rVV10 run on hexagonal BN (P6̄m2), under an applied pressure of 2 GPa finished: volume per atom = 8.7 Å^3/atom; vs measured: BN (F-43m) at ambient pressure: volume 5.91 Å³/atom (diffraction)